Computed values

Nb2RuCu in #123 by PBEsol -> bulk modulus 218 GPa
MgMn4Sn in #216 by PBEsol -> bulk modulus 190 GPa
CuAu-I-type Ga2AsSb by PBEsol -> bulk modulus 59 GPa
zincblende magnesium selenide in #216, under 1.5 GPa pressure by LDA -> bulk modulus 57 GPa; vs observed: MgSe (Fm-3m): bulk modulus = 62.8 GPa (powder, energy-dispersive X-ray diffraction under pressure)
Hf2MoIn in P4/mmm by WC -> bulk modulus 134 GPa
W2IrRu in #65 by r²SCAN -> bulk modulus 343 GPa
Ta2VN3 in #8 by PET-OMAD-S (machine-learned potential) -> bulk modulus 312 GPa
Sc3Pd2Pt in #123 by MACE-MPA-0 (machine-learned potential) -> bulk modulus 110 GPa
TiRhPdAg in #47 by PBEsol -> bulk modulus 199 GPa
Be2Zn2SeS3 in #5 by PBEsol -> bulk modulus 83 GPa
Ta6Ag3Au in #38 by PBEsol -> bulk modulus 190 GPa
BaAg2InSn in #44 by PET-OMat-S (machine-learned potential) -> bulk modulus 43 GPa
Ta2Nb3CN4 in P-6m2 by PBEsol -> bulk modulus 335 GPa
TiOsIrAl in F-43m by PBEsol -> bulk modulus 264 GPa
BaTiMnAs2O in #47 by PBEsol -> bulk modulus 76 GPa
NaBiSSe in #160 by PET-OMAD-S (machine-learned potential) -> bulk modulus 37 GPa
NiCu2Pt in P4/mmm by PBEsol -> bulk modulus 212 GPa
Na5LiCl3Br3 in P1 by PET-OMAD-S (machine-learned potential) -> bulk modulus 17 GPa
HfNb2N in #129 by PBEsol -> bulk modulus 210 GPa
ScY2AlN4 in P2/m by PBEsol -> bulk modulus 189 GPa
RhPt2 in #164 by PBEsol -> bulk modulus 292 GPa
BaCa5Si2O2 in #44 by PET-OMAD-S (machine-learned potential) -> bulk modulus 56 GPa
Ca5Bi2O2 in #123 by MACE-MPA-0 (machine-learned potential) -> bulk modulus 44 GPa
Ti2MnIr2CuGa2 in P-4m2 by MACE-MPA-0 (machine-learned potential) -> bulk modulus 170 GPa
ZnHg3S4 in #160 by BEEF-vdW -> bulk modulus 49 GPa
In2Ga5P3As4 in #160 by PET-OMAD-S (machine-learned potential) -> bulk modulus 65 GPa
CoAu5 in #65 by SevenNet-l3i5 (machine-learned potential) (remark: not the ground state; doubtful: it relaxed to a cell whose proportions differ from the given one's by over 8%) -> bulk modulus 146 GPa
BaRu2O6 in #162 by SevenNet-l3i5 (machine-learned potential) -> bulk modulus 83 GPa
Al8CoPtNi2 in C2/m by PBEsol -> bulk modulus 130 GPa
ZnCdHg2SeTe3 in #25 by Stillinger-Weber (force field) -> bulk modulus 49 GPa
Mg2Cd3S4Se in Imm2 by PET-MAD-S 1.6 (machine-learned potential) -> bulk modulus 57 GPa
manganese disilicide (MnSi2) in #123 by PBEsol -> bulk modulus 187 GPa